With PET-OMat-S (machine-learned potential), we obtain for AlW (P-1) an atomic volume of 15.5 Å³ per atom. With PET-OMat-S (machine-learned potential), we obtain for Sr3PN (Cm) an atomic volume of 28.2 Å³ per atom. Calculations on cubic Mg2Si (+2% (111) biaxial strain) with r²SCAN yield an atomic volume of 21.8 Å³ per atom. Experiment gives unstrained Mg2Si (Fm-3m) a volume of 21.22 Å³/atom (diffraction). With PET-OMat-S (machine-learned potential), we obtain for AlAuHf (P-6m2) an atomic volume of 18.2 Å³ per atom. With PET-OMAD-S (machine-learned potential), we obtain for 8H-SiC (P63mc) (-1.5% uniaxial strain along [1-100]) an atomic volume of 10.2 Å³ per atom. In the lab, unstrained SiC (8-layer polytype, P63mc) shows a volume of 10.34 Å³/atom (diffraction). With HSE06, we obtain for Sn2Pb2CaSr3O12 (P1) an atomic volume of 13.6 Å³ per atom. With r²SCAN, we obtain for Ga4NAs2Sb (I-42m) (at 1 GPa) an atomic volume of 20.2 Å³ per atom. With PET-OMAD-S (machine-learned potential), we obtain for tetragonal CuSrO2 ([100] axis strained uniaxially by +1.5%) an atomic volume of 13.0 Å³ per atom. Calculations on GaBiSeTe2 (R-3m) with r2SCAN+rVV10 yield an atomic volume of 29.3 Å³ per atom. With PBEsol, we obtain for RhAsS (P213) an atomic volume of 16.0 Å³ per atom. Calculations on HgK2Te (Fm-3m) with PET-OMat-S+D3(BJ) (machine-learned potential) yield an atomic volume of 34.4 Å³ per atom. With PBEsol, we obtain for LaSeO3Cl (P21/m) an atomic volume of 23.1 Å³ per atom. With PET-OMat-S (machine-learned potential), we obtain for CoFe5 (Cmmm) an atomic volume of 11.5 Å³ per atom. With r2SCAN+SOC, we obtain for VZr2HfN4 (P3m1) an atomic volume of 11.1 Å³ per atom. Calculations on ordered In0.5Ga1.5O3 (Cm) with SevenNet-0 (machine-learned potential) yield an atomic volume of 11.9 Å³ per atom. With HSEsol, we obtain for AuKCs2F6 (Fm-3m) an atomic volume of 19.5 Å³ per atom.